DFT results

ε-FeSi [P2_13, no. 198] was studied in PBEsol, where its speed of sound (longitudinal, polycrystalline) equals 8.211 km/s, its speed of sound (shear waves, polycrystal) equals 4.786 km/s and its θD from elastic constants equals 717.4 K. When it is measured, the Debye temperature is 494 K (ε, powder, 300 to 850 K, from temperature dependence of Mössbauer absorption area, Mössbauer f-factor). Within rSCAN, Zr2SiGeO8 [Pmmm] (remark: doubtful: it includes the strain energy of another functional's geometry) is found to have a formation energy from the elements of -2.84 eV atom⁻¹. MnFeIn4O8 [F-43m, no. 216] ((001) plane strained biaxially by -1%) was studied in PBEsol (remark: not the ground state), where its total magnetic moment per atom equals 0.65 μB per atom. Zr2W3Ti3Si8 [Pmm2, no. 25] (+1% [001] uniaxial strain) was studied in PBE, where its a equals 3.127 Å, its lattice parameter b equals 8.047 Å, its unit cell dimension c equals 10.10 Å, its density ρ equals 7.206 g/cm3, its ⟨dNN⟩ equals 2.622 Å and its minimum distance from Si to its nearest neighbors equals 2.593 Å. Within PBE+D3(BJ), Mg3P2 [Pn-3m, no. 224] (remark: doubtful) is found to have a ⟨ε∞⟩ of 8.189 and a n_avg (long-wavelength limit, mean over directions) of 2.862. TaNb2N3 [Immm, no. 71] was studied in PBEsol, where its mean atomic volume equals 10.6 A^3/atom. Within PET-OMat-S (machine-learned potential), ferroelectric orthorhombic HfO2 (remark: without LO-TO splitting) is found to have a highest phonon wavenumber at q = 0 (without LO–TO splitting) of 718 1/cm. In experiments on HfO2 (P21/c), the highest zone-centre phonon is 773 cm⁻¹ (Raman scattering). beta-Li2BeSiO4 was studied in MACE-MPA-0 (machine-learned potential), where its mean atomic volume equals 9.2 A^3/atom. In the lab, Li2BeSiO4 (Pc) shows a volume of 8.88 Å³/atom (diffraction). CuO [P63/mmc] (at 3 GPa) was studied in PBE+D3(BJ), where its a equals 3.199 Å, its unit cell dimension c equals 16.00 Å, its density ρ equals 5.592 g/cm3, its ⟨dNN⟩ equals 1.847 Å, its minimum distance from Cu to its nearest neighbors equals 1.847 Å and its maximum distance from Cu to its first-shell neighbors equals 1.848 Å. In experiments on CuO (tenorite, C2/c) at ambient pressure, the density is 6.509 g/cm³ (299 K, X-ray density). Within MS2, Ti3TaSi8 [C222, no. 21] is found to have a calculated bandgap of 0.00 eV. Rb2AgAsI6 [Fm-3m, no. 225] (at 2 GPa) was studied in PBE, where its mean atomic volume equals 37.7 A^3/atom. YInGa2O6 [R3, no. 146] was studied in GW (G₀W₀@PBE), where its calculated bandgap equals 4.05 eV.